Calculated properties

[DFT-LDA] ScNa2SbTe4 (P2/m): calculated band gap = 0.94 eV
[HSE] In2ZnLa3 (P4/mmm), +1.5% biaxial strain in the (001) plane: calculated band gap = 0.00 eV
[HISS] PdZr2Si2 (Immm): calculated band gap = 0.00 eV
[HISS+SOC] Te2P2S (R-3m): calculated band gap = 0.79 eV
[GGA-PBEsol] TiMo5 (P2/m): calculated band gap = 0.00 eV
[HSE] HfNb3CN3 (P3m1): calculated band gap = 0.00 eV
[GGA-PBEsol] Rh2Re (Cmcm), +1% biaxial strain in the (010) plane: calculated band gap = 0.00 eV
[LAK] Tl2H2I3Br (Fmm2), +0.5% biaxial strain in the (001) plane: calculated band gap = 2.74 eV
[TPSSh] TaLiNa2S4 (P-42m), -1% uniaxial strain along [100]: calculated band gap = 4.02 eV
[HSE] ordered WSe0.25Te1.75 (Cm), -0.8% uniaxial strain along [001]: calculated band gap = 1.21 eV
[HSE] RuMoV2N2 (C2): calculated band gap = 0.00 eV
[r²SCAN] AuNaICl (R3m): calculated band gap = 2.72 eV
[DD-RSH-CAM] 2H-SnS2 (P-3m1), +2.4% uniaxial strain along [11-20]: calculated band gap = 2.26 eV [experimental value: SnS2 (P-3m1): band gap = 2.2 eV (n-type)]
[BEEF-vdW] InPCl6 (P312): calculated band gap = 2.65 eV
[HSE] BiCdInCl6 (P312): calculated band gap = 4.04 eV
[r²SCAN] Ca2V2O7 (P-1), +2% biaxial strain in the (001) plane: calculated band gap = 3.15 eV [experimental value: unstrained Ca2V2O7 (P-1): band gap = 2.67 eV (powder, UV-visible absorption edge)]
[HSE] SnB2O3Br2 (P31m): calculated band gap = 1.20 eV
[WC] Ni3Si (Pm-3m), +4.5% shear strain between [110] and [001]: calculated band gap = 0.00 eV [experimental value: unstrained Ni3Si (Pm-3m): band gap = 0 eV (metallic, no gap)]
[HSE] alpha-PbO2-type TiO2, +5.4% shear strain between [001] and [100]: calculated band gap = 4.14 eV [experimental value: TiO2 (Pbcn): band gap = 3.18 eV (powder, nanostructure, valence-loss EELS and UV-VIS diffuse reflectance)]
[DD-r2SCANH] HfAuAl (F-43m), +1% biaxial strain in the (001) plane, other dimensions held: calculated band gap = 0.94 eV
[rev-vdW-DF2] PtHfS4 (P-3m1), on the lattice of HfZrS4: calculated band gap = 0.94 eV
[mBEEF] In6Ir (P4/mmm): calculated band gap = 0.00 eV
[HSE] Sc2Si3 (Imm2), on the lattice of Y2Si3: calculated band gap = 0.00 eV
[GGA-PBEsol] ScCs2O6Cl (Fm-3m): calculated band gap = 0.00 eV